Calculated properties

YSc2GaN4 (space group P4mm)
functional: GGA-PBEsol
hole effective mass mh* harmonically averaged over directions: 0.353 m_e

Ge9Si (space group I-4m2), +2.25% shear strain between [100] and [001]
functional: Tersoff (force field)
remark: without LO-TO splitting
maximum zone-center phonon frequency (no LO-TO splitting): 434 cm^-1

Pb6ZnSe7 (space group R-3m), +3.6% uniaxial strain along [0001]
functional: PET-OMAD-S (machine-learned potential)
ΔE vs. the undeformed cell: 4.384 meV per atom
axial stress under uniaxial loading (tensile positive): 1.566 GPa

GaAl3Se6 (space group Cm)
functional: LDA
calculated E_gap: 0.8 eV

Cu2S (space group P43212)
functional: r²SCAN
remark: without LO-TO splitting
maximum zone-center phonon frequency (no LO-TO splitting): 324 cm^-1

SiC3 (space group Imm2), +3% uniaxial strain along [100], other dimensions held
functional: GGA-PBEsol
average nearest-neighbor distance: 1.630 Å
minimum distance from Si to its nearest neighbors: 1.852 Å
longest Si–neighbour distance in the first coordination sphere: 1.922 Å

InGa3N4 (space group P3m1)
functional: GFN1-xTB (tight binding)
remark: without LO-TO splitting
maximum zone-center phonon frequency (no LO-TO splitting): 510 cm^-1

Sc2GeSiO7 (space group Cm), at a pressure of 4 GPa
functional: GGA-PBE
softest optical mode frequency at q = 0 (negative if unstable): 104.4 cm^-1
⟨ε∞⟩: 3.696
polarization-averaged long-wavelength refractive index: 1.923

TiGeSi2N4O2 (space group P1), -1% strain applied along the [010] axis
functional: GGA-PBE
cell length a: 5.104 Å
unit-cell parameter b: 5.455 Å
length of lattice vector c: 5.542 Å
density ρ: 3.200 g/cc
average nearest-neighbor distance: 1.711 Å
minimum distance from Ge to its nearest neighbors: 1.783 Å

CaMg2Sb2 (space group P-3m1)
functional: r²SCAN
G_Hill: 29.32 GPa
modulus of elasticity (Hill average): 71.84 GPa
elastic tensor component C11: 86.74 GPa
elastic tensor component C12: 29.29 GPa
elastic tensor component C13: 21.87 GPa

OsIrSe4 (space group P2/m), at a pressure of 2 GPa
functional: LDA
calculated E_gap: 0.0 eV

AgCu5Sn2 (space group Pm), -2% biaxial strain in the (010) plane
functional: optB88-vdW
remark: doubtful
D(E) averaged from about 0.2 eV below to about 0.2 eV above EF: 0.265 states/eV per atom

HgCd4S4Se (space group I-4m2)
functional: HSEsol
calculated minimum direct band gap: 1.603 eV

NaH (space group Fm-3m), under biaxial strain of -2.25% in the (001) plane
functional: GGA-PBEsol
volume: 13 Å3/atom
lab value: unstrained NaH (Fm-3m): volume = 14.53 Å³/atom (diffraction)

zinc-blende SiGe (space group F-43m)
functional: MACE-MPA-0 (machine-learned potential)
G_Hill: 42.90 GPa
modulus of elasticity (Hill average): 108.1 GPa
elastic tensor component C11: 115.4 GPa
elastic tensor component C12: 55.05 GPa
elastic tensor component C44: 54.32 GPa

Nb3AlC2 (space group P63/mmc), -1.5% strain applied along the [0001] axis
functional: GGA-PBEsol
volume: 13 Å3/atom

In4NPAs2 (space group Cm), under biaxial strain of -1% in the (001) plane
functional: r²SCAN
calculated E_gap: 0.0 eV

NiPd3Ge4 (space group Pm), under biaxial strain of +2.4% in the (001) plane
functional: GGA-PBE
volume: 16 Å3/atom

NbSnTe4 (space group P3m1), under biaxial strain of +1.5% in the (0001) plane
functional: r2SCAN+rVV10
calculated E_gap: 0.0 eV

Ba3Sr3Ge2S2 (space group P-4m2)
functional: PBE0
calculated minimum direct band gap: 0.567 eV

BaPbZr2O6 (space group Amm2), under biaxial strain of -1% in the (100) plane
functional: PET-OMAD-S+D3(BJ) (machine-learned potential)
ΔE vs. the undeformed cell: 2.980 meV per atom
average in-plane stress (σxx + σyy)/2 (tensile > 0): -3.417 GPa

FeAl4O7 (space group Cmcm)
functional: PBE+U
volume: 12 Å3/atom

TlBiMo2O6 (space group Pmm2)
functional: r²SCAN
D(E) averaged from about 0.2 eV below to about 0.2 eV above EF: 0.256 states/eV per atom

SrGeTeS6 (space group P-31m)
functional: GGA-PBEsol
remark: doubtful: it includes the strain energy of another functional's geometry
energy relative to the ordered P312 structure: 62.56 meV per atom

SrGa2HfO6 (space group R32)
functional: SevenNet-0 (machine-learned potential)
remark: without LO-TO splitting
maximum zone-center phonon frequency (no LO-TO splitting): 713 cm^-1

ReMoSSe3 (space group P3m1)
functional: GGA-PBE
magnetic moment per atom: 0.1 Bohr magnetons per atom

rock-salt TiN (space group Fm-3m), -0.75% uniaxial strain along [110]
functional: LDA
volume: 9 Å3/atom
lab value: unstrained TiN (Fm-3m): volume = 9.49 Å³/atom (diffraction)

Li4In2GaBi (space group R-3m)
functional: MACE-MPA-0 (machine-learned potential)
G_Hill: 12.02 GPa
modulus of elasticity (Hill average): 31.50 GPa
elastic tensor component C11: 52.71 GPa
elastic tensor component C12: 18.03 GPa
elastic tensor component C13: 12.35 GPa
elastic tensor component C33: 57.66 GPa

Ba2ScMn3O8 (space group P4/mmm)
functional: r²SCAN
magnetic moment per atom: 0.9 Bohr magnetons per atom

SnO, two-dimensional (2D) nanosheet, strained +2% along both in-plane axes
functional: SevenNet-l3i5 (machine-learned potential)
ΔE vs. the undeformed cell: 6.447 meV per atom
average in-plane stress (tensile positive): 1.315 N/m

SnSeTe, two-dimensional (2D) nanosheet
functional: r²SCAN
remark: doubtful
WF: 5.1 eV

VO2 (space group Pnma)
functional: GGA-PBEsol
magnetic moment per atom: 0.3 Bohr magnetons per atom